Simulation summary

HSE06 gives a nanosheet of copper(II) oxide a calculated VBM–CBM gap of 0.0 eV.

GFN1-xTB (tight binding) predicts that h-boron nitride (+1.6% uniaxial strain parallel to [11-20]) has a lowest ω_opt(Γ) (< 0 if imaginary) of 18.14 cm^-1.

PBE predicts that Ba2SrTi3O9 (Amm2) (-0.5% biaxial strain in the (001) plane) (remark: doubtful) has a harmonic average of the effective mass of holes over crystal directions of 1.133 mₑ.

PBE+U predicts that MnTe2O6 (P21/c) has a unit-cell parameter a of 5.314 angstrom, a lattice parameter b of 7.002 angstrom, a cell parameter along the c axis of 9.081 angstrom and a lattice parameter β (conventional cell) of 124.6 degrees.

r2SCAN+rVV10 predicts that W₂MoSi₆ (C222) (-0.5% uniaxial strain parallel to [001]) has a strain energy of 0.398 meV per atom and a uniaxial stress (tension positive) of -1.932 GPa.

PBEsol gives a sheet of GeSSe a lowest ω_opt(Γ) (< 0 if imaginary) of 123.3 cm^-1.

AM05 predicts that Cu₆SeTe₅ (Cm) has a density of states within about 0.4 eV of the Fermi energy of 0.399 states/eV per atom.

SevenNet-l3i5 (machine-learned potential) gives GeZr₂O₆ (C2) (remark: doubtful) a V/N of 23 A^3/atom.

PBE gives tetragonal lead titanium oxide (+1.6% uniaxial strain parallel to [001]) a V/N of 14 A^3/atom. As measured, unstrained PbTiO3 (P4mm) has a volume of 12.68 Å³/atom (298 K, diffraction).

HSE06 gives a sheet of TiSnS4 an ionization energy of 7.0 eV.

PBEsol predicts that Ba3SnTi2O9 (P4/mmm) has a V/N of 13 A^3/atom.

PBEsol gives WMoAl₁₀ (P312) (+1.5% uniaxial strain parallel to [1-100]) a calculated VBM–CBM gap of 0.0 eV.

GFN1-xTB (tight binding) gives SnGe (F-43m) a V/N of 28 A^3/atom.

PBE predicts that Fe3O5 (Amm2) has a unit-cell parameter a of 9.816 angstrom, a lattice parameter b of 3.700 angstrom, a cell parameter along the c axis of 9.656 angstrom, a mass density of 4.688 g/cm³, a mean NN distance of 1.882 angstrom and a shortest bond length from O to its first coordination sphere of 1.822 angstrom.

GFN1-xTB (tight binding) predicts that Ge₃Si₂C (P3m1) (remark: without LO-TO splitting) has a maximum zone-center phonon frequency (no LO-TO splitting) of 700 cm^-1.

r²SCAN gives cubic rhenium trioxide a lowest ω_opt(Γ) (< 0 if imaginary) of 341.6 cm^-1.